Task: estimate the r2SCAN+rVV10 result for 1T-TiSe<sub>2</sub>.
Answer: average volume per atom 22 A^3/atom
Experimentally, it has a volume of 21.60 Å³/atom (diffraction).

Task: estimate the r2SCAN meta-GGA result for the (110) surface of Sc3InO [Pm-3m].
Answer: electron work function 3.3 eV

Task: estimate the G₀W₀@r2SCAN result for SiS2 [P21/c].
Answer: calculated spin-orbit-corrected G0W0 minimum direct gap 5.10 eV and calculated E<sub>g</sub>,dir − E<sub>g</sub> (G0W0+SOC) 0.22 eV

Task: estimate the HSE06 hybrid DFT result for NbS<sub>2</sub>ICl [No. 2].
Answer: calculated bandgap 2.3 eV

Task: estimate the r2SCAN meta-GGA result for NaGe<sub>2</sub>N<sub>3</sub> [No. 36].
Answer: average electron effective mass 0.29 m_0

Q: What does r2SCAN meta-GGA give for the (211) surface of titanium iridium germanide (TiIrGe) [No. 46]?
A: The surface energy is 1.7 J/m2.

Q: What does the study of doping limits (r2SCAN, against HSE06's band edges) give for Ag<sub>2</sub>BeGeS<sub>4</sub> [No. 82]?
A: The p-type dopability limit above the valence band edge is 0.28 eV and the E<sub>C</sub> − E<sub>F</sub> at the n-type doping limit is 0.97 eV.

Task: estimate the HSEsol result for YIn31Te32S16 [Cm].
Answer: magnetization M 0.0 Bohr magnetons per atom

Task: estimate the RPBE result for the (11-20) surface of ScMoSi [P-62m] (slab: large).
Answer: adsorption energy of CO calculated with the RPBE functional -2.738 eV

Q: What does r2SCAN+rVV10 give for the (010) surface of AlTeI [No. 58]?
A: The ionization potential (IP) is 6.2 eV.

Q: What does r2SCANh give for barium zinc tin oxide (Ba<sub>7</sub>ZnSn<sub>12</sub>O<sub>32</sub>) [No. 8]?
A: The E<sub>form</sub> is -2.2 eV/atom.

Q: What does r2SCAN meta-GGA give for zinc indium aluminum telluride (ZnInAlTe<sub>4</sub>) [No. 82]?
A: The E<sub>form</sub> is -0.5 eV/atom.

Task: estimate the r2SCAN+rVV10 result for NaCl-type SnAs.
Answer: magnetization M 0.0 Bohr magnetons per atom

Q: What does r2SCAN meta-GGA give for wurtzite CdS?
A: The E<sub>form</sub> is -0.8 eV/atom.
In the lab, CdS (P63mc) shows a formation enthalpy of -161.9 kJ/mol (single crystal, 298 K).

Q: What does r2SCAN meta-GGA give for intermetallic YAl [No. 63]?
A: The E<sub>form</sub> is -0.5 eV/atom.

Task: estimate the r2SCAN meta-GGA result for manganese iron phosphide (MnFe<sub>15</sub>P<sub>64</sub>) [No. 5].
Answer: density ρ 4.23 g/cm3, decomposition energy ΔE<sub>d</sub> (compound minus competing phases) 32 meV/atom and cohesive energy E<sub>c</sub> 3.94 eV/atom